DFT results

* MgZnSiO4 (space group Imma, No. 74), +2.4% uniaxial strain along [001]: DFT (PBEsol) a-axis length 5.670 Å, unit cell dimension b 5.739 Å, lattice parameter c 8.307 Å, mass density 4.466 g/cm^3, mean NN distance 1.786 Å, shortest O–neighbor distance in the first coordination shell 1.669 Å
* SnSiGe2 (space group P-4m2, No. 115): WC calculated bandgap 0.00 eV
* Gd3Rh9Sn3Si2 (space group P-62m): PBE+U a-axis length 9.853 Å, lattice parameter c 3.529 Å
* LiBiO3 (space group R-3c, No. 167), on the lattice of LiNbO3: MACE-MPA-0 (machine-learned potential) (remark: without LO-TO splitting) maximum zone-center phonon frequency (no LO-TO splitting) 719 cm^-1
* PbSnSeTe (space group P4/mmm, No. 123), +1.2% biaxial strain in the (001) plane: DFT (PBE) volume 32.4 Å3/atom
* YIr (space group Pm-3m, No. 221), on the lattice of LuIr: rVV10 stiffness matrix element C44 69.25 GPa
* cubic perovskite LaCoO3, at 3 GPa: DFT-LDA net spin moment 0.27 μ_B/atom [expt.: LaCoO3 (phase not stated): saturation moment per atom = 0.12 μB (10 K, tensile-strained epitaxial film on LSAT(110), magnetization curve)]
* Ti2Ta (space group P3m1, No. 156): r²SCAN+rVV10 (remark: doubtful: this method may have relaxed the cell to another structure than the given one) volume 17.3 Å3/atom
* CsCl-type FeAl, +2% biaxial strain in the (110) plane: r2SCAN meta-GGA calculated bandgap 0.00 eV [expt.: unstrained FeAl (Pm-3m): band gap = 0 eV (metallic, no gap)]
* ScAgSe2 (space group R3m): DFT (PBEsol) harmonic mean of the directional hole effective masses 0.298 m0
* NbW2ReS8 (space group Pmm2, No. 25): rev-vdW-DF2 volume 17.9 Å3/atom
* SnSSe (space group P3m1, No. 156), +2.4% biaxial strain in the (0001) plane, other dimensions held: PBE0@PBE calculated smallest direct gap 2.000 eV
* Hf3Mo3C2N4 (space group P-3m1, No. 164), at 5 GPa: r2SCAN meta-GGA volume 11.2 Å3/atom
* TiMoN2 (space group P-3m1): PET-OMat-S (machine-learned potential) volume 9.9 Å3/atom
* LaIn3 (space group Pm-3m): DFT-LDA near-Fermi-level density of states (DOS, window half-width ≈ 0.2 eV) 0.516 states/eV per atom
* 3R graphite (C), started as C2/m: rev-vdW-DF2 polycrystalline shear modulus in the Voigt-Reuss-Hill approximation 115.8 GPa, isotropic Young's modulus in the Voigt–Reuss–Hill (VRH) scheme 279.5 GPa, E − E(diamond structure) -42.39 meV atom⁻¹, VRH Poisson's ratio 0.207 [expt.: C (diamond, Fd-3m): shear modulus = 530 GPa, Young's modulus = 1140 GPa, Poisson's ratio = 0.07 (298 K)]
* Sc3In2N5 (space group I4/mmm, No. 139): r2SCAN meta-GGA bulk modulus 201 GPa
* GeBiSbTe4 (space group C2/m), -2.4% biaxial strain in the (001) plane: MACE-MPA-0 (machine-learned potential) total energy per atom referenced to zero strain 5.883 meV atom⁻¹, mean biaxial stress (tension positive) -1.261 GPa
* Sn2Pb3Si3 (space group R3m, No. 160), +2% biaxial strain in the (0001) plane, other dimensions held: DFT (PBE) near-Fermi-level density of states (DOS, window half-width ≈ 0.2 eV) 0.153 states/eV per atom, total energy per atom referenced to zero strain 7.440 meV atom⁻¹, mean biaxial stress (tension positive) 1.749 GPa
* high quartz (SiO2), +1.5% biaxial strain in the (11-20) plane: PBE+D3(BJ) volume 14.0 Å3/atom [expt.: unstrained SiO2 (P6222): volume = 13.23 Å³/atom (diffraction)]
* AlCo (space group R-3m, No. 166): SevenNet-0 (machine-learned potential) min. optical phonon freq. at Γ (imag. as negative) 224.1 cm^-1
* Mn4Fe8GeSi3 (space group R3m, No. 160): DFT (PBE) a-axis length 3.966 Å, lattice parameter c 38.92 Å
* MgZn2O3 (space group P3m1, No. 156), P3m1 order with 17% unlike pairs: PBE0@PBE calculated bandgap 3.75 eV [expt.: MgZn2O3 (alloy, P63mc): band gap = 3.99 eV (film, optical transmission)]
* SnSi4Ge5 (space group R3m, No. 160): DFT (PBE) near-Fermi-level density of states (DOS, window half-width ≈ 0.2 eV) 0.057 states/eV per atom